Computed values

Q: What does DFT (r2SCAN) give for Sc₈C₄N (R-3m)?
A: The V/N is 15.8 Å³ per atom.

Q: What does r²SCAN+rVV10 give for Ge2SeI2 (R-3m)?
A: The V/N is 29.6 Å³ per atom.

Q: What does r²SCAN+rVV10 give for SrRuB (P4/nmm)?
A: The V/N is 23.5 Å³ per atom.

Task: estimate the DFT (r2SCAN) result for a random alloy of Gd₂Ti₀.₅Sn₁.₅O₇ (Fd-3m).
Answer: V/N 12.8 Å³ per atom

Task: estimate the DFT (r2SCAN) result for a random alloy of Zr₂Si₀.₇₅Ir₀.₂₅ (I4/mcm).
Answer: V/N 19.6 Å³ per atom

Q: What does DFT (r2SCAN) give for Zr₂Nb₂C₃ (zirconium niobium carbide) (C2/m)?
A: The V/N is 13.8 Å³ per atom.

Q: What does r²SCAN+U give for a random alloy of Sr₆YMn₀.₅Sc₀.₅(BO₃)₆ (P-1)?
A: The V/N is 12.4 Å³ per atom.

Task: estimate the DFT (r2SCAN) result for a random alloy of Ta₁.₂₅Nb₀.₇₅O₅ (C2/c).
Answer: V/N 12.0 Å³ per atom

Q: What does DFT (r2SCAN) give for Pd₅As (palladium arsenide) (C2/m)?
A: The V/N is 15.1 Å³ per atom.
As measured, Pd5As (C2) has a volume of 14.81 Å³/atom (diffraction).

Task: estimate the DFT (r2SCAN) result for a random alloy of Cd0.357Mg0.643SiAs2 (I-42d).
Answer: V/N 23.6 Å³ per atom

Q: What does DFT (r2SCAN) give for Pr2AuP2O (C2/m)?
A: The V/N is 20.6 Å³ per atom.
When it is measured, the volume is 19.89 Å³/atom (293 K, diffraction).

Q: What does r²SCAN+rVV10 give for Hg(AsF6)Br (P1)?
A: The V/N is 16.0 Å³ per atom.

Task: estimate the r²SCAN+rVV10 result for a random alloy of Zn0.943Pb0.057Te (F-43m).
Answer: V/N 28.9 Å³ per atom

Task: estimate the DFT (r2SCAN) result for a random alloy of Ta₂Ni₀.₅Si₀.₅ (I4/mcm).
Answer: V/N 15.8 Å³ per atom

Q: What does r²SCAN+rVV10 give for a random alloy of HgTe₀.₄₈₆S₀.₅₁₄ (F-43m)?
A: The V/N is 29.6 Å³ per atom.

Q: What does DFT (r2SCAN) give for Sr₂HfO₄ (strontium hafnium oxide) (I4₁/acd)?
A: The V/N is 15.2 Å³ per atom.

Q: What does r²SCAN+U give for Ti₅NbO₁₂ (titanium niobium oxide) (C2/m)?
A: The V/N is 10.7 Å³ per atom.

Q: What does r²SCAN+rVV10 give for Ba2SrIr (Cmmm)?
A: The V/N is 46.8 Å³ per atom.

Task: estimate the DFT (r2SCAN) result for MgMnVP₂O₈F₂ (P-1).
Answer: V/N 11.7 Å³ per atom

Q: What does DFT (r2SCAN) give for double perovskite tricalcium tungstate?
A: The V/N is 12.8 Å³ per atom.
Measurements on it find a volume of 12.91 Å³/atom (diffraction).

Q: What does DFT (r2SCAN) give for a random alloy of Ba0.108Sr0.892O (Fm-3m)?
A: The V/N is 17.6 Å³ per atom.

Task: estimate the DFT (r2SCAN) result for a random alloy of Nb0.25Cr0.75B2 (P6/mmm).
Answer: V/N 8.3 Å³ per atom

Q: What does DFT (r2SCAN) give for a random alloy of CuBS₁.₂₅Se₀.₇₅ (I-42d)?
A: The V/N is 15.1 Å³ per atom.

Task: estimate the DFT (r2SCAN) result for LiEr₃Hg₂ intermetallic (Cmmm).
Answer: V/N 24.3 Å³ per atom

Q: What does DFT (r2SCAN) give for a random alloy of Ag₁.₅Cu₁.₅PS₄ (Pmn2₁)?
A: The V/N is 19.2 Å³ per atom.

Task: estimate the r²SCAN+rVV10 result for a random alloy of In₀.₂₅Ga₀.₇₅Se (R3m).
Answer: V/N 25.8 Å³ per atom

Q: What does r²SCAN+rVV10 give for a random alloy of AlSb0.255P0.745 (F-43m)?
A: The V/N is 22.4 Å³ per atom.

Q: What does r²SCAN+rVV10 give for Zr₂La₂O₅Te₂ (I4/mmm)?
A: The V/N is 20.5 Å³ per atom.

Q: What does DFT (r2SCAN) give for CuBSeS (Cc)?
A: The V/N is 15.4 Å³ per atom.

Task: estimate the DFT (r2SCAN) result for a random alloy of Cu₂ZnGe₀.₇₅Sn₀.₂₅S₄ (I-42m).
Answer: V/N 18.8 Å³ per atom

Q: What does DFT (r2SCAN) give for a random alloy of SrScTbS4 (Pnma)?
A: The V/N is 23.2 Å³ per atom.

Task: estimate the r²SCAN+U result for NiV₂O₁₀P₂ (P2₁/c).
Answer: V/N 11.2 Å³ per atom